DFT (PBEsol) predicts that MoMn in R-3m (remark: not the ground state) has a mass density of 9.496 g cm⁻³, a mean nearest-neighbor separation of 2.624 angstrom, a length of lattice vector a of 2.681 angstrom, a unit-cell parameter c of 12.71 angstrom and a minimum nearest-neighbour distance for Mo of 2.624 angstrom.
EAM (force field) predicts that Pt2NiCu in P-6m2 (remark: without LO-TO splitting) has a highest-frequency Γ mode without LO–TO splitting of 266 1/cm.
PET-MAD-S 1.6 (machine-learned potential) gives GaIn6As5Sb2 in #160 a frequency of the lowest Γ-point optical mode (negative values denote imaginary frequencies) of 22.87 1/cm.
When PtCu (rhombohedral mineral, R-3m) is measured, the density is 15.63 g/cm³ (calculated from X-ray cell). DFT (PBEsol) predicts that PtCu in #59 has a length of lattice vector a of 2.682 angstrom, a lattice parameter b of 3.772 angstrom, a unit-cell parameter c of 5.290 angstrom, a mass density of 16.05 g cm⁻³ and a mean nearest-neighbor separation of 2.561 angstrom.
Experimentally, CoFe (Pm-3m) has a volume of 11.66 Å³/atom (diffraction). DFT (PBEsol) predicts that CoFe in #166 has an average volume per atom of 11 Å^3/atom.
RPBE gives C3Si in #115 (+2% biaxial strain in the (001) plane) an average volume per atom of 8 Å^3/atom.
DFT (PBEsol) gives RhCo in #187 a ΔEf of 0.1 eV/atom.
r2SCAN meta-GGA predicts that ordered Sn0.5Ge0.5 in #194 (remark: doubtful: it includes the strain energy of another functional's geometry) has a ΔEf of 0.3 eV/atom.
PBE+rVV10L gives Ta2O5 in Cmmm a reciprocal of the direction-averaged inverse hole effective mass of 2.156 m0.
optB88-vdW predicts that CdMnSSe in Cm (-1% biaxial strain in the (001) plane) has a largest single-site spin moment (m_max) of 4.499 Bohr magnetons, a strain energy of 1.001 meV per atom and a half-trace of the in-plane stress tensor (compression negative) of -0.591 GPa.
DFT (PBEsol) gives CrFeCN in #156 (-1.6% biaxial strain in the (0001) plane) a mean density of states in a window of roughly ±0.2 eV centred on EF of 0.636 states/eV per atom, a mean Fermi velocity ⟨vF⟩ of 2.358 10⁵ m/s, a spin polarization near EF of -28.62 % and a largest single-site spin moment (m_max) of 1.052 Bohr magnetons.
DFT (PBE) gives BaFe2PbO6 in #123 (-2.4% biaxial strain in the (001) plane, other dimensions held) a net magnetization of 0.7 μB/atom.